{"compound": "hexagonal magnesium nitride", "space_group": "P6_3/mmc, hexagonal", "system": "(0001) in-plane biaxial strain of -2.25%", "method": "DFT (PBEsol)", "atomic volume [Å^3/atom]": 12.1}
{"compound": "trigonal La2Zn3NiAl2", "space_group": "P3m1, trigonal", "method": "PET-OMat-S (machine-learned potential)", "atomic volume [Å^3/atom]": 20.7}
{"compound": "rhombohedral BaPtZn2", "space_group": "R-3m, rhombohedral", "method": "MACE-MPA-0 (machine-learned potential)", "atomic volume [Å^3/atom]": 24.8}
{"compound": "tetragonal Sc2Zr2Cd", "space_group": "I4/mmm, tetragonal", "method": "r2SCAN meta-GGA", "atomic volume [Å^3/atom]": 22.9}
{"compound": "tetragonal B4CO4", "space_group": "I-4, tetragonal", "method": "PET-OMAD-S (machine-learned potential)", "atomic volume [Å^3/atom]": 6.7}
{"compound": "L12 NbRu3", "space_group": "Pm-3m, cubic", "system": "(111) in-plane biaxial strain of -1.6%", "method": "rMS-RPBEl", "atomic volume [Å^3/atom]": 14.2}
{"compound": "eta-AuSn4", "space_group": "Ccce", "system": "+1.6% uniaxial strain along [001]", "method": "DFT (PBEsol)", "atomic volume [Å^3/atom]": 25.0, "experimental value": "unstrained AuSn4 (Aea2): volume = 24.84 Å³/atom (diffraction)"}
{"compound": "triclinic In5SnBi3Te", "space_group": "P1, triclinic", "method": "MACE-MPA-0+D3(BJ) (machine-learned potential)", "atomic volume [Å^3/atom]": 36.9}
{"compound": "trigonal YAgSeS", "space_group": "P3m1, trigonal", "method": "MS-B86bl", "atomic volume [Å^3/atom]": 25.1}
{"compound": "BAlIn2N3P", "space_group": "Amm2", "method": "PET-OMat-S (machine-learned potential)", "atomic volume [Å^3/atom]": 13.6}
{"compound": "monoclinic LuScAu2O6", "space_group": "P2/m, monoclinic", "system": "(100) in-plane biaxial strain of +4.5%", "method": "mBEEF", "atomic volume [Å^3/atom]": 14.4}
{"compound": "tetragonal BaCdIn3", "space_group": "I-4m2, tetragonal", "method": "HSE06 hybrid DFT", "atomic volume [Å^3/atom]": 29.6}
{"compound": "tetragonal La8AgAuAl2", "space_group": "I4/mmm, tetragonal", "method": "HSE06 hybrid DFT", "atomic volume [Å^3/atom]": 30.8}
{"compound": "LiAgB2S4", "space_group": "I-4", "method": "r2SCANh", "atomic volume [Å^3/atom]": 15.4}
{"compound": "trigonal Sn2GeSi5", "space_group": "P3m1, trigonal", "system": "(0001) in-plane biaxial strain of -0.8%", "method": "OFR2", "atomic volume [Å^3/atom]": 23.3}
{"compound": "monoclinic K6PbGeSe6", "space_group": "Cm, monoclinic", "method": "WC", "atomic volume [Å^3/atom]": 32.4}
{"compound": "cubic TaNiCuAl", "space_group": "F-43m, cubic", "method": "WC", "atomic volume [Å^3/atom]": 13.4}
{"compound": "hexagonal Zr3Ti3SiAs2", "space_group": "P-62m, hexagonal", "method": "r2SCAN meta-GGA", "atomic volume [Å^3/atom]": 17.6}
{"compound": "tetragonal CdHg2Zn2Se5", "space_group": "I-4m2, tetragonal", "system": "(001) in-plane biaxial strain of -1%", "method": "CAM-B3LYP", "atomic volume [Å^3/atom]": 26.6}
{"compound": "tetragonal BiAg2GaS4", "space_group": "I-4, tetragonal", "method": "HSE12s", "atomic volume [Å^3/atom]": 25.0}
{"compound": "orthorhombic BaSrO4", "space_group": "Cmmm, orthorhombic", "system": "(100) in-plane biaxial strain of -1%", "method": "BEEF-vdW", "atomic volume [Å^3/atom]": 15.9}
{"compound": "rhombohedral SiSTe", "space_group": "R-3m, rhombohedral", "system": "(0001) in-plane biaxial strain of -1.5%", "method": "r2SCAN+D3(BJ)", "atomic volume [Å^3/atom]": 22.0}
{"compound": "cubic GeTe", "space_group": "Fm-3m", "method": "DFT (PBEsol)", "atomic volume [Å^3/atom]": 25.8, "experimental value": "volume = 27.27 Å³/atom (diffraction)"}
{"compound": "rhombohedral LiAgTaNbO6", "space_group": "R3, rhombohedral", "method": "DFT (PBEsol)", "atomic volume [Å^3/atom]": 11.4}